Calculated properties

Calculations on Rb4HCl2Br in P2/m (+1% uniaxial strain along [100]) with PET-OMAD-S (machine-learned potential) yield an average volume per atom of 35.0 Å³/atom.
Calculations on monoclinic SiS₂F₅ in C2/m, monoclinic with HSE06+D3(BJ) yield a calculated energy gap of 0.00 eV.
With DFT (PBEsol), we obtain for orthorhombic Ti₂CSi in Pmn2₁, orthorhombic a density of 4.709 g/cm³, a mean NN distance of 2.166 Å, a unit cell dimension a of 2.954 Å, a length of lattice vector b of 6.755 Å, a unit cell dimension c of 4.801 Å and a mean first-shell distance at the Ti site of 2.343 Å.
Calculations on orthorhombic silver antimony sulfide (AgSbS₂) in Pnma, orthorhombic with DFT (PBEsol) yield a ΔHf of -0.21 eV/atom. Experiment gives AgSbS2 (phase not stated) a formation enthalpy of -0.267 eV/atom (298 K, EMF).
With DFT (r2SCAN), we obtain for PtCd3 in P4/mmm (remark: without LO-TO splitting) a top zone-centre optical mode of 148 cm-1.
With PET-MAD-S 1.6 (machine-learned potential), we obtain for orthorhombic Cu₂SnS₂Se in Imm2, orthorhombic an isotropic shear modulus μ (Hill approximation) of 25.99 GPa, a Young's modulus (Voigt–Reuss–Hill average) of 69.09 GPa, a polycrystalline Poisson's ratio ν (Hill average) of 0.329, a polycrystalline longitudinal elastic wave velocity vl of 4.464 km/s, a polycrystalline shear wave velocity of 2.252 km/s and a Debye temperature from elastic wave velocities of 272.5 K.
Calculations on cubic CdRh₂Al in Fm-3m, cubic (in the unit cell of CdRh₂In) with HISS (remark: without LO-TO splitting) yield a top zone-centre optical mode of 201 cm-1.
With DFT (r2SCAN), we obtain for AgCd2AlSe4 in I-4 (at 2 GPa) an average volume per atom of 25.8 Å³/atom.
Calculations on cubic cadmium selenide in F-43m, cubic ((111)-plane biaxial strain: -3%) with DFT (PBEsol) yield an elastic strain energy of 14.29 meV atom⁻¹ and a mean in-plane stress (negative in compression) of -2.646 GPa.
With r2SCAN+D3(BJ)-ATM, we obtain for trigonal VReS₃Te in P3m1, trigonal (in the unit cell of MoReS₃Te) a net magnetization of 0.21 μB/atom.
Calculations on trigonal Mg₂SSe in P3m1, trigonal with PET-OMat-S (machine-learned potential) yield an average volume per atom of 25.0 Å³/atom.
With WC, we obtain for antiperovskite Lu₃InN in Pm-3m, cubic an average volume per atom of 19.8 Å³/atom. In the lab, Lu3InN (Pm-3m) shows a volume of 20.39 Å³/atom (diffraction).
With r2SCAN+D3(BJ)-ATM, we obtain for monoclinic Sc₂InAl₃N₆ in Pm, monoclinic an average volume per atom of 10.0 Å³/atom.
Calculations on rhombohedral Ag₂SrGeCl₆ in R3, rhombohedral with DFT (PBEsol) (remark: without LO-TO splitting) yield a top zone-centre optical mode of 232 cm-1.
With PBEsol+D3(BJ), we obtain for tetragonal CsRbSe in P4/nmm, tetragonal (in the unit cell of CsKSe) a calculated energy gap of 1.88 eV.
With hybrid DFT (HSE06), we obtain for tetragonal NaAlSiO₄ in I-4, tetragonal a calculated energy gap of 6.71 eV.
Calculations on RbCdPBr3Cl3 in P1 with DFT (PBEsol) yield a frequency of the lowest Γ-point optical mode (negative values denote imaginary frequencies) of 21.94 cm-1, a mean electronic dielectric constant ε∞ of 3.396 and a mean long-wavelength refractive index of 1.843.
With PET-OMat-S (machine-learned potential), we obtain for trigonal Ti₆CN₅ in P-3m1, trigonal a frequency of the lowest Γ-point optical mode (negative values denote imaginary frequencies) of 115.8 cm-1.
With rMS-RPBEl, we obtain for Sr2ZrTiO6 in C2/m (-1.6% biaxial strain in the (001) plane) an elastic strain energy of 6.709 meV atom⁻¹ and a mean in-plane stress (negative in compression) of -4.820 GPa.
Calculations on Li2HgSnSSe3 in Cm with DFT (PBEsol) (remark: doubtful) yield a mean NN distance of 2.460 Å.
Calculations on tetragonal PoGa₂Te₄ in I4/m, tetragonal with DFT (PBEsol) yield an elastic stiffness constant C13 of 9.60 GPa, an elastic stiffness constant C33 of 63.57 GPa, an elastic stiffness constant C44 of 17.11 GPa, a polycrystalline Poisson's ratio ν (Hill average) of 0.164, a polycrystalline longitudinal elastic wave velocity vl of 2.668 km/s and a polycrystalline shear wave velocity of 1.692 km/s.
Calculations on orthorhombic ZnCuGaAl in Cmme, orthorhombic with r2SCAN+SOC yield an average DOS within approximately ±0.2 eV of the Fermi level of 0.301 states/eV per atom.
With DFT-LDA, we obtain for orthorhombic nickel germanide in Pnma, orthorhombic (+2% [001] uniaxial strain) an average DOS within approximately ±0.2 eV of the Fermi level of 0.314 states/eV per atom, an elastic strain energy of 1.725 meV atom⁻¹ and a uniaxial stress (tension positive) of 2.142 GPa.
Calculations on tetragonal CsMg₄PAs₂ in P4/mmm, tetragonal with DFT (PBEsol) yield a ΔHf of -0.66 eV/atom.
Calculations on orthorhombic MgCd₂HgSe₄ in Pmm2, orthorhombic with HSE12s yield a calculated energy gap of 1.49 eV.
With hybrid DFT (HSE06), we obtain for tetragonal LaRu₂SiAs in I4mm, tetragonal ((001)-plane biaxial strain: +0.5%) an average volume per atom of 18.0 Å³/atom.
With DFT (r2SCAN), we obtain for tetragonal Mg₂Y₂HgAu₃ in I4mm, tetragonal a frequency of the lowest Γ-point optical mode (negative values denote imaginary frequencies) of 45.59 cm-1.
With DFT-LDA, we obtain for Li3VS2Se2 in Cmm2 a calculated energy gap of 1.56 eV.
With DFT (PBEsol), we obtain for orthorhombic magnesium orthovanadate (Mg₃V₂O₈) in Cmce, orthorhombic ((100)-plane biaxial strain: +1%) a total (electronic + ionic) dielectric constant of 9.6. Experiment gives unstrained Mg3V2O8 (orthorhombic, Cmce) a static permittivity of 9.1 (ceramic, at microwave frequency).
With hybrid DFT (HSE06), we obtain for orthorhombic WRu₄Al₃ in Pmmm, orthorhombic (remark: doubtful: the k-mesh, or the interpolation on it, may be too coarse) an average DOS within approximately ±0.2 eV of the Fermi level of 0.281 states/eV per atom.
With DFT (r2SCAN), we obtain for triclinic Cd₄Al₃GaAs₄O₄ in P1, triclinic (remark: doubtful) a total (electronic + ionic) dielectric constant of 13.1.
Calculations on cubic TiCr₃N₄ in Pm-3m, cubic with MACE-MPA-0 (machine-learned potential) (remark: not the ground state; doubtful: the cell and its end members may not have kept one structure) yield an energy of mixing ΔE_mix (reference states: TiN and CrN, both in space group Fm-3m) of -3.135 meV atom⁻¹.